crystal & space group & system & method & remark & result & expt. \\
\hline
MoAu3Ni & C2/c & - & GGA-PBEsol & - & atomic volume 15 A^3/atom & - \\
S & C2/c & - & r2SCAN+D3(BJ) & - & conduction-band effective mass 0.46 m_e & - \\
MnFe$_{2}$PdCo$_{2}$ & P4mm, #99 & - & HSE & - & theoretical bandgap energy 0.0 eV & - \\
IrSiP & Pmn2$_{1}$, #31 & under biaxial strain of +0.75% in the (010) plane & r²SCAN & - & atomic volume 15 A^3/atom & - \\
NaTaF$_{6}$ & P4$_{2}$/mcm, #132 & shear strain of +4.5% between the [001] and [110] directions & HSE & doubtful & conduction-band effective mass 6.55 m_e & - \\
CaCd5As4 & P-3m1 & - & LDA (VWN) & - & theoretical bandgap energy 0.0 eV & - \\
CrGeO$_{3}$ & Pmma, #51 & AFM stacking of FM (100) layers & LDA & - & atomic volume 11 A^3/atom & - \\
C8H8OS2 & P-1 & - & r2SCAN+D3(BJ) & - & atomic volume 10 A^3/atom & volume = 10.56 Å³/atom (123 K, diffraction) \\
CuAlSiTe$_{4}$ & I$\bar{4}$, #82 & under biaxial strain of -1% in the (001) plane & HSE & - & theoretical lowest direct band-gap energy E$_{dir}$ 2.195 eV & - \\
Hf$_{3}$Zr$_{3}$GeSi$_{2}$ & P$\bar{6}$2m, #189 & under biaxial strain of +1% in the (11$\bar{2}$0) plane & GGA-PBEsol & - & atomic volume 19 A^3/atom & - \\
NaCoC4O4 & I-4m2 & - & DD-PBE0 & - & theoretical lowest direct band-gap energy E$_{dir}$ 6.393 eV & - \\
La$_{2}$S$_{2}$Se & R$\bar{3}$m, #166 & - & PET-OMat-S+D3(BJ) (machine-learned potential) & - & VRH shear modulus G 32.38 GPa; modulus of elasticity (Hill average) 78.86 GPa; second-order elastic constant C$_{11}$ 87.21 GPa; second-order elastic constant C$_{12}$ 34.21 GPa; second-order elastic constant C$_{13}$ 23.41 GPa; second-order elastic constant C$_{33}$ 83.38 GPa & - \\
NiGe$_{2}$ & Cmce, #64 & - & rSCAN & - & density of electronic states g(E) within roughly 0.4 eV on either side of the Fermi level 0.354 states/eV per atom & - \\
CrFe$_{3}$ & P$\bar{6}$m2, #187 & - & WC & - & theoretical bandgap energy 0.0 eV & - \\
Sn2Te3 & R-3m & - & r2SCAN+rVV10 & - & density of electronic states g(E) within roughly 0.2 eV on either side of the Fermi level 0.483 states/eV per atom & - \\
ordered MoS$_{1.5}$Se$_{0.5}$ & R3m, #160 & - & rVV10 & - & formation energy per atom -0.9 eV atom⁻¹ & - \\
Be2HgZnS4 & Cm & - & GGA-PBEsol & - & conduction-band effective mass 0.21 m_e & - \\
C$_{4}$H$_{9}$Cl$_{2}$F$_{3}$O$_{3}$PTeSb & P2$_{1}$/c, #14 & - & MS-PBEl & - & conduction-band effective mass 1.33 m_e & - \\
Pt$_{2}$Ni & P$\bar{3}$m1, #164 & - & PET-OMat-S (machine-learned potential) & - & atomic volume 14 A^3/atom & - \\
CrMnPt6 & P4/mmm & +1% biaxial strain in the (110) plane & GGA-PBEsol & - & atomic volume 15 A^3/atom & - \\
Sn3GeO8 & Pmmm & - & LDA & - & directionally averaged hole effective mass (harmonic mean) 1.621 m_e & - \\
rutile GeO$_{2}$ & P4$_{2}$/mnm, #136 & uniaxially strained by +0.5% along [100] & GGA-PBEsol & - & atomic volume 9 A^3/atom & unstrained GeO2 (P42/mnm): volume = 9.26 Å³/atom (diffraction) \\
Ti12HfIn3 & Imm2 & at 6 GPa & r²SCAN & - & density of electronic states g(E) within roughly 0.4 eV on either side of the Fermi level 1.021 states/eV per atom & - \\
Zr$_{2}$FeAl$_{3}$ & P6$_{3}$/mmc, #194 & - & SOGGA11 & not the ground state; doubtful & total magnetic moment per atom 0.1 μB/atom & - \\
Ti$_{7}$Mo$_{6}$ & R$\bar{3}$m, #166 & under biaxial strain of +1.5% in the (0001) plane & r²SCAN & - & atomic volume 17 A^3/atom & - \\
TaPd6Bi & P4/mmm & - & rMS-RPBEl & - & atomic volume 16 A^3/atom & - \\
Mg$_{2}$GeO$_{4}$ & I$\bar{4}$2d, #122 & - & GGA-PBEsol & - & atomic volume 12 A^3/atom & Mg2GeO4 (Fd-3m): volume = 10.01 Å³/atom (diffraction) \\
ZnN$_{6}$ & C2, #5 & -3% biaxial strain parallel to (001), zero out-of-plane strain & DD-r2SCANH & - & theoretical bandgap energy 6.6 eV & - \\
Co$_{5}$Al & P$\bar{6}$2m, #189 & - & EAM (force field) & - & incompressibility 183 GPa & - \\
HgCd2S2Se & R3m & - & EV93 & - & directionally averaged hole effective mass (harmonic mean) 0.249 m_e & - \\
GeSeTe & - & sheet, on the lattice of PtSeTe & r2SCAN+rVV10 & - & average nearest-neighbor distance ⟨d$_{NN}$⟩ 2.730 Å; thickness between the outermost atoms 8.947 Å; avg. NN distance at the Ge site (6 neighbors) 2.778 Å & - \\
ScLaRu$_{2}$O$_{6}$ & C2/m, #12 & - & rSCAN & - & density of electronic states g(E) within roughly 0.2 eV on either side of the Fermi level 0.496 states/eV per atom & - \\